| Compound | Space group | Theory | Result | experimental value |
|---|---|---|---|---|
| Sn12PbBa3O16 | P-6 | HSE06 with spin-orbit coupling | HSE06 band-gap energy (SOC included) 2.33 eV; VB-edge spin splitting Δ_v from HSE06 0.000 meV; linear spin-splitting coefficient at the valence band maximum (HSE06) 0.01 eV Å; Rashba-like share of the spin pattern at the top of the valence band (HSE06 hybrid functional) 0.00 %; CBM spin splitting (HSE06) 0.000 meV; HSE06 k-linear spin-splitting coefficient at the CBM 0.00 eV Å | - |
| Ga8Zn16AsO16N7 | Pm | HSE06 with spin-orbit coupling | HSE06 band-gap energy (SOC included) 1.72 eV; VB-edge spin splitting Δ_v from HSE06 0.000 meV; linear spin-splitting coefficient at the valence band maximum (HSE06) 0.04 eV Å; Rashba-like share of the spin pattern at the top of the valence band (HSE06 hybrid functional) 0.00 %; CBM spin splitting (HSE06) 0.000 meV; HSE06 k-linear spin-splitting coefficient at the CBM 0.00 eV Å | - |
| cubic antiperovskite Mg3SbN | - | HSE06 with spin-orbit coupling | HSE06 band-gap energy (SOC included) 1.25 eV; spin-orbit split-off energy Δ_SO (HSE06) 0.517 eV; VB-edge spin splitting Δ_v from HSE06 0.000 meV; linear spin-splitting coefficient at the valence band maximum (HSE06) 0.00 eV Å; Rashba-like share of the spin pattern at the top of the valence band (HSE06 hybrid functional) 0.00 %; CBM spin splitting (HSE06) 0.000 meV | Mg3SbN (Pm-3m): smallest direct gap 1.3 eV (film, 295 K, optical absorption onset) |
| Cd3Te2Se | Cc | HSE06 with spin-orbit coupling | HSE06 band-gap energy (SOC included) 1.23 eV; VB-edge spin splitting Δ_v from HSE06 0.000 meV; linear spin-splitting coefficient at the valence band maximum (HSE06) 0.04 eV Å; Rashba-like share of the spin pattern at the top of the valence band (HSE06 hybrid functional) 0.00 %; CBM spin splitting (HSE06) 0.000 meV; HSE06 k-linear spin-splitting coefficient at the CBM 0.01 eV Å | - |
| Al2SbP | I-42d | HSE06 with spin-orbit coupling | HSE06 band-gap energy (SOC included) 1.70 eV; spin-orbit split-off energy Δ_SO (HSE06) 0.414 eV; VB-edge spin splitting Δ_v from HSE06 0.000 meV; linear spin-splitting coefficient at the valence band maximum (HSE06) 0.12 eV Å; Rashba-like share of the spin pattern at the top of the valence band (HSE06 hybrid functional) 0.00 %; single-axis spin fraction at the valence band edge in HSE06 50 % | - |
| AlIn3As4 | P-43m | HSE06 with spin-orbit coupling | HSE06 band-gap energy (SOC included) 0.92 eV; spin-orbit split-off energy Δ_SO (HSE06) 0.373 eV; VB-edge spin splitting Δ_v from HSE06 0.000 meV; CBM spin splitting (HSE06) 0.000 meV; HSE06 k-linear spin-splitting coefficient at the CBM 0.00 eV Å; Rashba character of the spin texture around the conduction band minimum in HSE06 0.00 % | - |
| InGa7Sb8 | F-43m | HSE06 with spin-orbit coupling | HSE06 band-gap energy (SOC included) 0.37 eV; spin-orbit split-off energy Δ_SO (HSE06) 0.788 eV; VB-edge spin splitting Δ_v from HSE06 0.000 meV; CBM spin splitting (HSE06) 0.000 meV; HSE06 k-linear spin-splitting coefficient at the CBM 0.00 eV Å; Rashba character of the spin texture around the conduction band minimum in HSE06 0.00 % | - |
| SnTeS | P21/c | HSE06 with spin-orbit coupling | HSE06 band-gap energy (SOC included) 1.50 eV; VB-edge spin splitting Δ_v from HSE06 0.000 meV; linear spin-splitting coefficient at the valence band maximum (HSE06) 0.00 eV Å; Rashba-like share of the spin pattern at the top of the valence band (HSE06 hybrid functional) 0.00 %; CBM spin splitting (HSE06) 0.000 meV; HSE06 k-linear spin-splitting coefficient at the CBM 0.00 eV Å | - |
| Be4CdTe5 | I-4 | HSE06 with spin-orbit coupling | HSE06 band-gap energy (SOC included) 2.43 eV; spin-orbit split-off energy Δ_SO (HSE06) 0.997 eV; VB-edge spin splitting Δ_v from HSE06 0.000 meV; linear spin-splitting coefficient at the valence band maximum (HSE06) 0.14 eV Å; Rashba-like share of the spin pattern at the top of the valence band (HSE06 hybrid functional) 0.00 %; single-axis spin fraction at the valence band edge in HSE06 53 % | - |
| Ti3Zr5Pb8O24 | Pm | HSE06 with spin-orbit coupling | HSE06 band-gap energy (SOC included) 3.35 eV; VB-edge spin splitting Δ_v from HSE06 13 meV; linear spin-splitting coefficient at the valence band maximum (HSE06) 0.38 eV Å; Rashba-like share of the spin pattern at the top of the valence band (HSE06 hybrid functional) 81 %; single-axis spin fraction at the valence band edge in HSE06 89 %; overall uniaxial spin fraction at the valence band maximum in HSE06 89 % | - |